| compound | space group | method | computed E_gap [eV] | observed |
|---|---|---|---|---|
| NaFe₂As₂ | I4/mmm | r²SCAN | 0.00 | - |
| NaBeN | P4/nmm | HSE06 | 3.67 | - |
| lanarkite-type Pb₂O(SeO₄) | - | HSE06 | 3.85 | - |
| ordered PtTe₀.₅Se₀.₅ | R3m | optB86b-vdW | 0.00 | - |
| CaWN₃ | P1 | DD-r2SCANH with spin-orbit coupling | 1.90 | - |
| lanthanum oxysulfate | C2/c | HSE06 | 6.80 | band gap 5.3 eV (monoclinic) |
| rubidium germanium bromide | Pna2₁ | DD-r2SCANH with spin-orbit coupling | 3.30 | RbGeBr3 (perovskite): band gap 2.74 eV |
| NaBeSnF₇ | P2₁/c | r2SCAN+rVV10 | 5.56 | - |
| TcNiH2 | R-3m | r²SCAN | 0.00 | - |
| Y₂BiO₂ | I4/mmm | r2SCAN+rVV10 | 0.00 | band gap 0 eV (a metal, no gap) |
| RbCl₃ | Pnnm | G0W0 with spin-orbit coupling | 5.59 | - |
| NaIBr₂ | R3̄m | r2SCANh | 2.10 | - |
| TeCl3F3 | R3m | r2SCAN+D4 | 2.51 | - |
| PbPtO₂ | Imma | HSE06 | 0.87 | - |
| wurtzite lithium iodide | - | r²SCAN | 5.06 | LiI (P63mc): optical gap 6.12 eV (film, exciton spectrum) |
| Bi₂TaO₅F | Pca2₁ | HSE06 | 3.96 | - |